Calculated properties

ordered AlP0.4Sb0.6 (#119) | DFT-r2SCAN | volume: 25.6 Å³/atom
Bi2 Cs1 Mg4 Sb1 (#123), neutral Cs self-interstitial, relative to the pure elements, supercell of 32 atoms | vdW-DF-C09 (remark: doubtful: it includes the strain energy of another functional's geometry) | defect formation energy: 1.81 eV
Ga1 In3 P3 Sb1 (#38) | DFT-HSE06 | elastic Debye temperature: 296.6 K
MoSSe (P3m1), Cr substituting for Mo (next to 3 S and 3 Se), 1 in 12 | TASK | calculated widest gap near the Fermi level: 0.628 eV | calculated gap between filled and empty levels: 0.628 eV; vs measured: MoSSe (Janus 1H monolayer, P3m1): optical gap 1.75 eV (monolayer, 77 K, photoluminescence)
Be3HgZn2Te6 (P3m1), neutral Be vacancy (site 2 of 3), 36-atom cell, from the pure elements | SevenNet-l3i5 (machine-learned potential) | defect formation energy: 1.06 eV
Ti5NiGa4 intermetallic (#123), (101) face, 11.0 Å thick film | DFT-PBEsol | density of states within about 0.2 eV of the Fermi level: 0.865 states/eV per atom | spin polarisation near the Fermi level: -1.01 % | largest spin moment on one atom: 0.654 μB
Ca2CdBi2 (Cmc21) | DFT-HSE06 | calculated band gap: 0.40 eV
hafnium molybdenum silicide HfMoSi (#189), (10-10) face, 6.1 Å thick film | HSEsol | density of states within about 0.2 eV of the Fermi level: 0.595 states/eV per atom